Calculated properties

Formula & Symmetry & Case & Method & Remark & Volume per atom [A^3/atom] & observed \\
\hline
orthorhombic Ru$_2$Si & No. 62 & - & r2SCAN+D3(BJ) & - & 12.8 & - \\
La4MgAgPb2 & P4/nmm & 2 + 2 superlattice & PET-MAD-S 1.6 (machine-learned potential) & doubtful: it relaxed to a cell whose proportions differ from the given one's by over 8% & 31.0 & - \\
monoclinic Ba$_4$AgAuO$_4$F$_2$ & No. 12 & - & HSE06 & - & 22.8 & - \\
Hg2Ge2SeS & Pmm2 & 1 + 1 superlattice & PET-OMAD-S+D3(BJ) (machine-learned potential) & - & 21.6 & - \\
monoclinic BaLaCuS$_3$ & No. 11 & - & GGA-PBEsol & - & 25.3 & - \\
NaCl-type mercuric selenide & - & - & GGA-PBEsol & - & 22.8 & HgSe (F-43m): volume = 28.15 Å³/atom (diffraction) \\
orthorhombic Hf$_4$Cr$_2$ZnCd & No. 47 & superlattice with a 1 + 1 repeat & MACE-MPA-0 (machine-learned potential) & - & 18.3 & - \\
hexagonal U$_2$CuAuSn$_2$ & No. 187 & superlattice with a 1 + 1 repeat & r²SCAN & - & 21.1 & - \\
hexagonal NaLiB$_2$C$_2$ & No. 187 & superlattice with a 2 + 2 repeat & GGA-PBEsol & - & 8.5 & - \\
tetragonal Nb$_2$Fe & No. 139 & - & LDA & - & 14.8 & - \\
Ti3Ag & Pm-3n & - & EAM (force field) & - & 18.3 & Ti3Ag (P4/mmm): volume = 17.31 Å³/atom (diffraction) \\
IrAl5 & P4/mmm & - & LDA & - & 15.2 & - \\
monoclinic Pb$_3$S$_2$I$_2$ & No. 12 & - & r²SCAN & - & 35.7 & - \\
NiAs-type scandium monotelluride & No. 194 & - & SCAN & - & 25.7 & - \\
orthorhombic VWB$_2$ & No. 44 & - & GGA-PBEsol & - & 10.3 & - \\
HgCdSe2 & I-42d & - & r²SCAN & - & 29.3 & - \\
tetragonal SrCuGaN & No. 129 & - & r²SCAN & - & 17.2 & - \\
hexagonal Ti$_3$Sn & - & - & GGA-PBEsol & - & 17.3 & - \\
tetragonal YGaSiGe & No. 123 & superlattice with a 2 + 2 repeat & GGA-PBEsol & - & 18.4 & - \\
monoclinic SrY$_2$Se$_2$S$_2$ & No. 10 & superlattice with a 1 + 1 repeat & GGA-PBEsol & - & 28.0 & - \\
tetragonal dinickel boride (Ni$_2$B) & No. 140 & - & SOGGA11 & - & 9.3 & volume = 8.82 Å³/atom (diffraction) \\
hexagonal NbWIr$_6$ & No. 187 & superlattice with a 1 + 1 repeat & GGA-PBEsol & - & 14.4 & - \\
cubic Mn$_2$CoIn & No. 216 & - & r²SCAN & not the ground state & 14.7 & - \\
WCrNi & Imma & - & PET-OMat-S (machine-learned potential) & - & 12.6 & - \\
trigonal YBiO$_3$ & No. 164 & superlattice with a 2 + 2 repeat & GGA-PBEsol & - & 14.2 & - \\
orthorhombic yttrium disulfide (YS$_2$) & No. 71 & - & r²SCAN & - & 22.7 & - \\
MoNi3Cu2Pd2 & Pmm2 & 1 + 1 superlattice & PET-OMat-S (machine-learned potential) & - & 12.9 & - \\
orthorhombic SnSiO$_4$ & No. 65 & - & SevenNet-l3i5 (machine-learned potential) & - & 10.1 & - \\
hexagonal FeNiGe$_2$ & No. 191 & superlattice with a 2 + 2 repeat & GGA-PBEsol & - & 13.8 & - \\
tetragonal Ti$_4$CN & No. 119 & superlattice with a 1 + 1 repeat & GGA-PBEsol & - & 12.7 & - \\
cubic HfFeAg$_4$ & No. 216 & - & SevenNet-0 (machine-learned potential) & - & 18.3 & - \\
NbMoW6 & Pmmn & 2 + 2 superlattice & HSE06 & - & 16.0 & - \\